DFT results

According to HISS, Fe$_3$CuBi$_4$Te$_4$ (space group Pm, #6) (remark: not the ground state) has a magnetization M of 0.76 Bohr magnetons per atom.

At the PBEsol+SOC level, Nb$_2$Fe (space group I4/mmm, #139) shows a magnetization M of 0.24 Bohr magnetons per atom.

At the BEEF-vdW level, Sc$_2$Ru$_3$Co (space group R$\bar{3}$m, #166) shows a magnetization M of 0.11 Bohr magnetons per atom.

At the LDA level, Fe$_4$Ni$_2$AlGa (space group P$\bar{4}$m2, #115) (2:2 superlattice) shows a magnetization M of 1.14 Bohr magnetons per atom.

According to HSE06, CrHfC$_2$ (space group I4$_1$/amd, #141) has a magnetization M of 0.47 Bohr magnetons per atom.

At the r2SCAN level, CoNiSn (space group Cmcm) shows a magnetization M of 0.48 Bohr magnetons per atom.

According to PBEsol, KEuO$_2$ (space group R$\bar{3}$m, #166) has a magnetization M of 1.50 Bohr magnetons per atom.

At the r2SCAN level, Ni3Pd3Cd2 (space group P-6m2) (1 + 1 superlattice) shows a magnetization M of 0.30 Bohr magnetons per atom.

According to LDA, MnFeCo$_6$Ga$_4$ (space group Cmmm, #65) (1:1 superlattice) has a magnetization M of 0.78 Bohr magnetons per atom.

At the WC level, CrFePt6 (space group P4/mmm) (superlattice with 1/1 periodicity) shows a magnetization M of 0.90 Bohr magnetons per atom.

At the r2SCAN+D3(BJ) level, a 2D sheet of ErHCl shows a magnetization M of 0.95 Bohr magnetons per atom.

According to N12-SX, Sr$_2$MnZnO$_2$SeS (space group P3m1, #156) (1:1 superlattice) has a magnetization M of 0.62 Bohr magnetons per atom.

According to PBEsol+U, ErVS$_4$ (space group I4$_1$/amd, #141) has a magnetization M of 0.50 Bohr magnetons per atom.

Measurements on FeCo2Ga (Fm-3m) find a saturation moment per atom of 1.26 μB. According to PBEsol+SOC, FeCo$_2$Ga (space group Fm$\bar{3}$m, #225) has a magnetization M of 1.25 Bohr magnetons per atom.

At the WC level, TaNbMn$_2$Ni$_4$ (space group P4/mmm, #123) (1:1 superlattice) shows a magnetization M of 0.61 Bohr magnetons per atom.

At the SCAN level, wolframite-type MnMoO4 (space group P2/c) (remark: not the ground state) shows a magnetization M of 0.83 Bohr magnetons per atom.